{"compound": "Ta₂Co", "space_group": "I4/mcm", "method": "PBE", "volume [Å³/atom]": 15.6, "observed": "volume 15.49 Å³/atom (diffraction)"}
{"compound": "PdNi3Si4", "space_group": "Pm", "method": "MACE-MPA-0 (machine-learned potential)", "volume [Å³/atom]": 12.8}